compound & space group & case & functional & result & measured \\
\hline
4H hexagonal silver & - & -2% (0001) biaxial strain & r2SCAN & unit cell dimension a 2.851 Å; unit-cell edge length c 9.612 Å; D_calc 10.59 g/cm^3; mean nearest-neighbour distance 2.851 Å; smallest first-neighbour distance of silver 2.851 Å; distance from Ag to its farthest first-shell neighbor 2.913 Å & unstrained Ag (Fm-3m): density 10.5 g/cm³ (bulk); unstrained Ag (P63/mmc): a = 2.886, c = 10 Å (diffraction) \\
RbCu2VS4 & Ama2 & - & HSE06 & unit cell dimension a 7.530 Å; b-axis lattice constant 18.60 Å; unit-cell edge length c 5.444 Å; D_calc 3.412 g/cm^3; mean nearest-neighbour distance 2.355 Å; average bond length from Rb to its 19 closest atoms 3.948 Å & a = 7.382, b = 18.187, c = 5.413 Å (293 K, diffraction, on the paper's own axes) \\
trigonal Ta2Nb2CN & P3m1, no. 156 & - & r2SCAN & unit cell dimension a 3.117 Å; unit-cell edge length c 9.793 Å; D_calc 11.57 g/cm^3; mean nearest-neighbour distance 2.179 Å; smallest first-neighbour distance of tantalum 2.162 Å; distance from Ta to its farthest first-shell neighbor 2.184 Å & - \\
hexagonal InNiSe2 & P-6m2, no. 187 & - & r2SCAN & unit cell dimension a 3.411 Å; unit-cell edge length c 8.667 Å; D_calc 6.301 g/cm^3; mean nearest-neighbour distance 2.544 Å; average bond length from Ni to its 6 closest atoms 2.410 Å & - \\
monoclinic N2SeS2O2 & C2/c, no. 15 & under 1 GPa pressure & r2SCAN+D3(BJ) & unit cell dimension a 16.03 Å; b-axis lattice constant 4.365 Å; unit-cell edge length c 6.713 Å; D_calc 2.905 g/cm^3; mean nearest-neighbour distance 1.536 Å; smallest first-neighbour distance of selenium 1.812 Å & - \\
orthorhombic MgMnPt2 & Pmmm, no. 47 & under 4.5 GPa pressure & r2SCAN & unit cell dimension a 3.484 Å; b-axis lattice constant 4.116 Å; unit-cell edge length c 4.117 Å; D_calc 13.20 g/cm^3; mean nearest-neighbour distance 2.696 Å; smallest first-neighbour distance of platinum 2.696 Å & - \\
TiSnPtSe6 & Cm & - & r2SCAN+D3(BJ) & unit cell dimension a 18.72 Å; b-axis lattice constant 3.705 Å; unit-cell edge length c 6.018 Å; D_calc 6.647 g/cm^3; mean nearest-neighbour distance 2.542 Å; lattice angle β of the conventional cell 90.44 deg & - \\
rhombohedral Zn2ScGa3O8 & R-3m, no. 166 & - & HSE06 & unit cell dimension a 5.939 Å; unit-cell edge length c 14.76 Å; D_calc 5.666 g/cm^3; mean nearest-neighbour distance 1.992 Å & - \\
MgLu2GeO6 & R3 & +1.2% biaxial strain in the (0001) plane & r2SCAN & unit cell dimension a 5.393 Å; unit-cell edge length c 13.38 Å; D_calc 8.025 g/cm^3; mean nearest-neighbour distance 1.982 Å; smallest first-neighbour distance of oxygen 1.889 Å; distance from O to its farthest first-shell neighbor 2.314 Å & - \\
Sn2GeSiO8 & C2/m & - & r2SCAN & unit cell dimension a 9.055 Å; b-axis lattice constant 6.003 Å; unit-cell edge length c 4.544 Å; D_calc 6.269 g/cm^3; mean nearest-neighbour distance 1.858 Å; lattice angle β of the conventional cell 91.17 deg & - \\
orthorhombic Ba2Pd3P & Pmm2, no. 25 & - & r2SCAN & unit cell dimension a 4.319 Å; b-axis lattice constant 4.624 Å; unit-cell edge length c 7.607 Å; D_calc 6.830 g/cm^3; mean nearest-neighbour distance 2.732 Å & - \\
rhombohedral K4ZnSb2 & R-3m, no. 166 & -1% (10-10) biaxial strain & r2SCAN & unit cell dimension a 6.013 Å; unit-cell edge length c 28.53 Å; D_calc 2.616 g/cm^3; mean nearest-neighbour distance 3.089 Å; smallest first-neighbour distance of zinc 2.464 Å; distance from Zn to its farthest first-shell neighbor 2.464 Å & - \\
Ruddlesden–Popper Sr4Ti3O10 & - & -0.8% (110) biaxial strain & r2SCAN & unit cell dimension a 3.899 Å; unit-cell edge length c 27.92 Å; D_calc 5.118 g/cm^3; mean nearest-neighbour distance 2.097 Å; smallest first-neighbour distance of oxygen 1.937 Å; distance from O to its farthest first-shell neighbor 1.975 Å & unstrained Sr4Ti3O10 (Ruddlesden-Popper, I4/mmm): a = 3.9, c = 28.1 Å \\
tetragonal Hf4RhIn & P4/mmm, no. 123 & - & r2SCAN & unit cell dimension a 3.251 Å; unit-cell edge length c 11.55 Å; D_calc 12.67 g/cm^3; mean nearest-neighbour distance 2.957 Å & - \\
monoclinic AcLaTl2Se4 & P2/m, no. 10 & - & HSE06 & unit cell dimension a 7.774 Å; b-axis lattice constant 4.487 Å; unit-cell edge length c 8.123 Å; D_calc 6.743 g/cm^3; mean nearest-neighbour distance 3.135 Å; lattice angle β of the conventional cell 108.6 deg & - \\
Zr3N2 & R-3m & at 4.5 GPa & r2SCAN & unit cell dimension a 3.241 Å; unit-cell edge length c 23.49 Å; D_calc 7.035 g/cm^3; mean nearest-neighbour distance 2.282 Å & - \\
orthorhombic cobalt monoboride & Pnma, no. 62 & -3% (010) biaxial strain & r2SCAN & unit cell dimension a 4.960 Å; b-axis lattice constant 3.130 Å; unit-cell edge length c 3.765 Å; D_calc 7.926 g/cm^3; mean nearest-neighbour distance 1.938 Å; smallest first-neighbour distance of boron 1.867 Å & CoB (Pnma): a = 5.25, b = 3.042, c = 3.956 Å (powder X-ray diffraction, on the paper's own axes); unstrained CoB (Pnma): density 7.25 g/cm³ (single crystal, 291 K, specific gravity) \\
monoclinic vanadium tetraphosphide & C2/c, no. 15 & - & r2SCAN & unit cell dimension a 5.248 Å; b-axis lattice constant 10.96 Å; unit-cell edge length c 5.847 Å; D_calc 3.688 g/cm^3; mean nearest-neighbour distance 2.239 Å; lattice angle β of the conventional cell 110.6 deg & a = 5.259, b = 10.997, c = 5.879 Å (structure refinement, on the paper's own axes) \\
La3TaO7 & C2221 & - & PBEsol & unit cell dimension a 7.667 Å; b-axis lattice constant 10.98 Å; unit-cell edge length c 7.779 Å; D_calc 7.195 g/cm^3; mean nearest-neighbour distance 2.151 Å & - \\
Sn3GeO8 & P-4m2 & - & r2SCAN & unit cell dimension a 3.932 Å; unit-cell edge length c 9.947 Å; D_calc 6.011 g/cm^3; mean nearest-neighbour distance 1.980 Å; smallest first-neighbour distance of oxygen 1.850 Å; distance from O to its farthest first-shell neighbor 2.099 Å & - \\
orthorhombic Rb2CuAuC4 & Pmmm, no. 47 & - & HSE06 & unit cell dimension a 4.937 Å; b-axis lattice constant 5.176 Å; unit-cell edge length c 8.438 Å; D_calc 3.692 g/cm^3; mean nearest-neighbour distance 1.927 Å; smallest first-neighbour distance of carbon 1.234 Å & - \\
tetragonal BaTiN2 & I-42d, no. 122 & - & HSE06 & unit cell dimension a 5.756 Å; unit-cell edge length c 8.156 Å; D_calc 5.241 g/cm^3; mean nearest-neighbour distance 2.128 Å & - \\
trigonal ZrSn2O6 & P-31m, no. 162 & - & r2SCAN & unit cell dimension a 5.267 Å; unit-cell edge length c 4.579 Å; D_calc 6.411 g/cm^3; mean nearest-neighbour distance 2.074 Å & - \\
trigonal Pt3SeS3Te2 & P3m1, no. 156 & +2.4% (0001) biaxial strain & r2SCAN+D3(BJ) & unit cell dimension a 3.848 Å; unit-cell edge length c 14.43 Å; D_calc 9.113 g/cm^3; mean nearest-neighbour distance 2.533 Å; smallest first-neighbour distance of tellurium 2.624 Å; distance from Te to its farthest first-shell neighbor 2.625 Å & - \\